Computed values

## BaCaO6SrW (I-4)
PBEsol results
remark: doubtful: the cell and its end members may not have kept one structure
mixing energy relative to Ba2CaWO6 and Sr2CaWO6 in the I4/m structure: 3.392 meV per atom

## LiBa4B3N6 (Im-3m)
PBEsol results
theoretical E_g: 2.11 eV

## CdHg2S6Zn3 (Pmm2)
PBEsol results
hole effective mass m_h* harmonically averaged over directions: 0.229 m_0
Hill shear modulus: 23.35 GPa
polycrystalline Young's modulus (Hill): 62.95 GPa
polycrystalline Poisson's ratio ν (Hill average): 0.348
longitudinal wave velocity of the polycrystalline aggregate: 4.201 km/s

## O7Si2VZr (C2)
LDA results
total magnetic moment per atom: 0.27 μB per atom

## NbRh7 (Fm-3m)
SCAN results
volume: 13.9 Å^3/atom

## L21 AlCo2Mn, (111)-plane biaxial strain: +2.4%, cell clamped out of plane
PBEsol+SOC results
N(E) within ~0.2 eV of E_F: 0.623 states/eV per atom
largest atomic spin magnetic moment: 2.723 μ_B
maximum on-site orbital magnetic moment (absolute value): 0.017 μ_B

## BeTe2Zn (P-4m2), uniaxially strained by +0.75% along [001]
PET-OMAD-S (machine-learned potential) results
ΔE vs. the undeformed cell: 0.253 meV per atom
axial stress under uniaxial loading (tensile positive): 0.433 GPa

## AlAs3Ga3P (Pmm2), -1.5% (001) biaxial strain
r2SCAN results
ε(0): 11.9

## Cd2Cl7Tl3 (I4/mmm)
PBEsol results
theoretical smallest direct gap: 2.649 eV

## CdGaSbSe (R3m)
LDA results
volume: 27.4 Å^3/atom

## beta-Al2TiO5 (Cmcm), +1.2% uniaxial strain along [010]
B1WC results
theoretical smallest direct gap: 4.813 eV

## Ga2AlBSb4 (R3m)
r2SCAN results
N(E) within ~0.2 eV of E_F: 0.030 states/eV per atom

## MgCdSSe (Pmm2), at 1.5 GPa
Hartree-Fock results
theoretical E_g: 8.93 eV

## BaF4Ge (Amm2)
PET-MAD-S 1.6 (machine-learned potential) results
Hill shear modulus: 14.44 GPa
polycrystalline Young's modulus (Hill): 39.21 GPa
polycrystalline Poisson's ratio ν (Hill average): 0.358
longitudinal wave velocity of the polycrystalline aggregate: 3.869 km/s
isotropic aggregate V_S: 1.820 km/s
Debye temperature from elastic wave velocities: 232.0 K

## HfLi2 (P6/mmm)
PET-MAD-S 1.6 (machine-learned potential) results
lowest zone-centre optic mode frequency (negative when imaginary): 160.0 cm^-1

## GeNi2Sc2 (Immm), +3% (010) biaxial strain
r2SCAN+rVV10 results
volume: 16.1 Å^3/atom

## AlCaLa2 (P4mm)
vdW-DF-C09 results
remark: doubtful
N(E) within ~0.2 eV of E_F: 1.055 states/eV per atom

## OSe3Sr4 (R-3m)
PBEsol results
remark: without LO-TO splitting
highest optical phonon frequency at Γ: 298 cm^-1

## Pd3Sn (Pmmn)
PET-OMAD-S (machine-learned potential) results
remark: without LO-TO splitting
highest optical phonon frequency at Γ: 209 cm^-1

## Be2Hg5Te7 (R3m)
r2SCAN results
ρ: 7.144 g/cc
mean NN distance: 2.681 angstrom
a: 4.458 angstrom
lattice parameter c: 77.56 angstrom
average distance from the Be site to its 4 nearest neighbors: 2.605 angstrom

## CaSe4Sn3 (Cmmm)
PBEsol results
remark: without LO-TO splitting
highest optical phonon frequency at Γ: 189 cm^-1

## PtSrTe (I41md)
r2SCAN+SOC results
N(E) within ~0.2 eV of E_F: 0.190 states/eV per atom

## δ′-NTi2
PET-OMat-S (machine-learned potential) results
volume: 12.8 Å^3/atom
experiment: volume = 12.58 Å³/atom (diffraction)

## Al5Cu3 (P2/m)
r2SCAN+SOC results
N(E) within ~0.2 eV of E_F: 0.272 states/eV per atom

## Al3AsP2 (I-4m2), +0.5% (001) biaxial strain
GFN1-xTB (tight binding) results
lowest zone-centre optic mode frequency (negative when imaginary): 83.12 cm^-1

## Mg2Si (Fm-3m), -1.5% (110) biaxial strain
PET-OMAD-S (machine-learned potential) results
ΔE vs. the undeformed cell: 3.601 meV per atom
average in-plane stress (tensile positive): -1.884 GPa

## AuNi2 (I4/mmm)
PBEsol results
bulk modulus K: 200 GPa

## CdPb2SnTe4 (R-3m)
PBEsol results
remark: without LO-TO splitting
highest optical phonon frequency at Γ: 129 cm^-1

## AsOsPd (F-43m)
PET-OMat-S (machine-learned potential) results
longitudinal wave velocity of the polycrystalline aggregate: 4.765 km/s
isotropic aggregate V_S: 2.444 km/s
Debye temperature from elastic wave velocities: 321.2 K

## CaCu2GeTe4 (I-42m), (100)-plane biaxial strain: -2.4%, cell clamped out of plane
HSE06 results
theoretical E_g: 1.33 eV

## InAl3Sb2P2 (P3m1), +1% uniaxial strain along [1-100]
PET-MAD-S 1.6 (machine-learned potential) results
volume: 26.3 Å^3/atom

## F8MgSrZn2 (Cmmm), +1.6% (001) biaxial strain
PBEsol results
ΔE vs. the undeformed cell: 2.761 meV per atom
average in-plane stress (tensile positive): 2.072 GPa